DFT results

- Cu₂CaO₃ (space group Pmmn), neutral Vac_Cu defect, simulation box of 24 atoms: PBE (remark: doubtful: the average over energy may be far from the value at the Fermi level itself, and can even change the other way) DOS near EF (about ±0.4 eV) 0.304 states/eV per atom
- LiAg2Cd (space group Fm-3m), (110) surface, 4.6 Å film: PBEsol average distance from each atom to its closest neighbor 2.795 Å, distance between the top and bottom atomic planes of the slab 3.105 Å, shortest nearest-neighbor distance 2.788 Å
- MgZnO2 (space group R3m), (11-20) surface, 8.1 Å film: PBEsol γ_surf 1.24 J/m^2
- ordered NiGe₀.₅Si₀.₅ (space group Pmn2₁), (100) surface plane, film thickness 6.7 Å: PBEsol average distance from each atom to its closest neighbor 2.279 Å, distance between the top and bottom atomic planes of the slab 5.178 Å, shortest nearest-neighbor distance 2.233 Å
- C49-TiSi₂: PBEsol unit cell dimension a 3.518 Å, unit-cell parameter b 13.35 Å, c 3.556 Å, density 4.139 g/cc, average distance from each atom to its closest neighbor 2.486 Å, shortest nearest-neighbor distance 2.393 Å [experiment: density = 3.85 g/cm³ (C49, X-ray); TiSi2 (Cmcm): a = 3.55, b = 13.49, c = 3.55 Å (film, X-ray diffraction, on the paper's own axes)]
- SnO, neutral Vac_Sn defect in a sheet, simulation box of 36 atoms: PBE+D3(BJ) work function 5.17 eV
- ordered Mg₂Si₀.₅Ge₀.₅ (space group R-3m), (11-20) surface plane, film thickness 9.0 Å: HSE06 computed band gap Eg 0.94 eV
- Mo₂Nb₂Se₅Te₃ (space group Pm), neutral Vac_Se defect (site 5 of 5), pure-element reservoirs, 24-atom supercell: PET-OMAD-S (machine-learned potential) (remark: doubtful: it includes the strain energy of another functional's geometry) defect formation energy 2.77 eV
- Cs2SnBr2I4 (space group I4/mmm), (101) surface, 13.6 Å film: PBE E_vac − E_VBM 5.69 eV
- NbTaO₅ (space group Pm): PBEsol computed widest DOS gap near the Fermi level EF 1.781 eV, computed energy of the lowest unoccupied state relative to the highest occupied state 1.781 eV
- LaB6 (space group Pm-3m), Hf substituting for La, 1 in 4: SCAN (remark: doubtful: it includes the strain energy of another functional's geometry) substitutional energy 4.45 eV
- ordered GaSe₀.₇₅S₀.₂₅ (space group P3m1), Br_S defect, 1 out of 4: PBE+D3(BJ) substitutional energy 1.03 eV